Computed values

Crystal, Space group, System, expt., Method, Remark, Result
ordered NaMnAs₀.₅Sb₀.₅, No. 99, "ε_[110] = +2.4%, uniaxial", -, TPSS, -, maximum site-projected spin moment 3.573 μB
WP, No. 194, -, -, MACE-MPA-0 (machine-learned potential), -, ΔE relative to the WC-type structure -5.97 meV/atom
TiPb₂C₃, No. 156, -, -, MACE-MPA-0 (machine-learned potential), -, lowest zone-center optical phonon frequency (negative if imaginary) -441.4 cm^-1
LaYGeI₂, No. 160, -, -, GGA-PBEsol, -, calculated Eg^dir 0.360 eV
antiperovskite MgCNi₃, -, "ε_[001] = +1.6%, uniaxial", -, GGA-PBE, -, "DOS near EF (about ±0.2 eV) 0.881 states/eV per atom; E(ε) − E(0) 2.190 meV/atom; uniaxial stress (+ tensile, − compressive) 3.959 GPa"
NaScMn₄As₄, No. 12, -1% biaxial strain parallel to (010), -, GGA-PBE, -, DOS near EF (about ±0.2 eV) 0.547 states/eV per atom; spin polarisation in the vicinity of the Fermi level -17.37 %; maximum site-projected spin moment 1.939 μB
BiSb₅Se₉, -, 2D sheet, -, GGA-PBE, -, EA 5.00 eV
GaAlAs2, Pmn21, -, -, GGA-PBE, doubtful: it includes the strain energy of another functional's geometry, energy per atom referenced to the Cm atomic arrangement -0.262 meV/atom
ZrS₂, -, 2D sheet, -, HSE06@PBE, -, ionisation energy 6.88 eV
Na₆SbBi, No. 187, "ε_[1-100] = +1%, uniaxial", -, GGA-PBE, without LO-TO splitting, highest phonon wavenumber at q = 0 (without LO–TO splitting) 185 cm^-1
3C-SiC, F-43m, +2.4% uniaxial strain along [001], -, GGA-PBEsol, -, "E(ε) − E(0) 5.992 meV/atom; uniaxial stress (+ tensile, − compressive) 7.926 GPa"
Ni₂In₃, No. 164, +1% biaxial strain parallel to (11-20), unstrained Ni2In3 (P-3m1): volume = 17.65 Å³/atom (diffraction), LDA, -, V/N 17.1 Å^3/atom
ScTeCl, -, "sheet, +1% uniaxial strain along a shortest lattice vector", -, r²SCAN, -, cell parameter a 4.524 Å; average nearest-neighbour interatomic distance 2.455 Å; thickness between the outermost atoms 5.951 Å; shortest center-to-vertex distance in the Sc coordination polyhedron 2.265 Å; longest Sc–X distance (X = first-shell neighbor) 2.265 Å; lateral strain ε_lat (in-plane) -0.671 %
ordered Bi₂Se₀.₇₅S₀.₂₅, No. 156, -, -, PET-OMAD-S (machine-learned potential), -, elastic stiffness c44 15.93 GPa; isotropic Poisson ratio (VRH) 0.361; longitudinal wave velocity of the polycrystalline aggregate 2.674 km s⁻¹; transverse sound velocity vt of the polycrystalline aggregate 1.246 km s⁻¹; Debye temperature (elastic) 134.8 K
Li₂MgGa, No. 194, -, -, PET-MAD-S 1.6 (machine-learned potential), without LO-TO splitting, highest phonon wavenumber at q = 0 (without LO–TO splitting) 374 cm^-1
InB₃N₂As₂, No. 160, -, -, PET-OMat-S (machine-learned potential), -, lowest zone-center optical phonon frequency (negative if imaginary) -197.1 cm^-1
NbFe₆Ge₆, No. 191, -, "a = 5.01, c = 8.013 Å (powder, neutron diffraction)", GGA-PBEsol, -, cell parameter a 4.918 Å; unit-cell parameter c 7.934 Å; density ρ 8.631 g/cc; average nearest-neighbour interatomic distance 2.474 Å
InSb₃Se₃Te₃, No. 160, -, -, rev-vdW-DF2, -, E_f -0.25 eV atom⁻¹
KNaAgI₃, No. 25, -, -, GGA-PBEsol, -, density ρ 4.009 g/cc; average nearest-neighbour interatomic distance 3.025 Å; cell parameter a 4.456 Å; b 4.464 Å; unit-cell parameter c 11.46 Å; average of the 4 shortest interatomic distances from the Na site 3.038 Å
LiMoP₂O₈, No. 143, -, -, r²SCAN, -, maximum site-projected spin moment 0.936 μB
Ag₂CoAl, No. 156, P = 2.5 GPa, -, BLYP, -, DOS near EF (about ±0.2 eV) 0.619 states/eV per atom; average electron speed at the Fermi level 4.062 10⁵ m/s; spin polarisation in the vicinity of the Fermi level -35.19 %; maximum site-projected spin moment 1.011 μB
CaCdBiF, No. 129, -, -, SCAN, -, calculated band-gap energy 0.32 eV
CaCl2, P42/mnm, at 1.5 GPa, "CaCl2 (Pnnm) at ambient pressure: band gap = 10.5 eV (single crystal, XPS and quantum yield)", WC, -, calculated band-gap energy 5.26 eV
ordered Sn₀.₅Ge₀.₅O₂, No. 31, "ε_[100] = +4.5%, uniaxial", -, LDA, -, CBM effective mass 0.16 m0
PdPtNi₂, No. 10, -, -, GGA-PBE, -, average of the 12 shortest interatomic distances from the Pd site 2.670 Å
ordered AlP₀.₅As₀.₅, No. 6, "ε_[010] = +1.6%, uniaxial", -, GGA-PBE, -, lowest zone-center optical phonon frequency (negative if imaginary) 72.89 cm^-1; average ε∞ 8.839; zero-frequency electronic refractive index (directional average) 2.973
WS2, P63/mmc, "-3% biaxial strain in the (0001) plane, other dimensions held", "unstrained WS2 (P63/mmc): smallest direct gap = 2.0 eV (300 K, A exciton transition energy, exciton binding not added)", PBE+D3(BJ), -, calculated Eg^dir 2.111 eV
ordered W₀.₅Mo₀.₅Se₂, No. 164, P = 3 GPa, -, LDA, -, V/N 18.9 Å^3/atom
GaVCGe, No. 156, -, -, PET-OMat-S (machine-learned potential), -, bulk modulus K 98 GPa
Ta4S3Se5, Pm, -0.5% biaxial strain in the (001) plane, -, PBE+D3(BJ), -, cell parameter a 5.822 Å; b 3.359 Å; unit-cell parameter c 12.54 Å; density ρ 8.225 g/cc; average nearest-neighbour interatomic distance 2.512 Å; shortest center-to-vertex distance in the S coordination polyhedron 2.449 Å
BeCdSeS, No. 25, -, -, BLYP, -, directionally averaged hole effective mass (harmonic mean) 0.371 m0
rock-salt SnP, No. 225, -, -, PET-OMAD-S (machine-learned potential), -, energy relative to the I4mm phase -8.25 meV/atom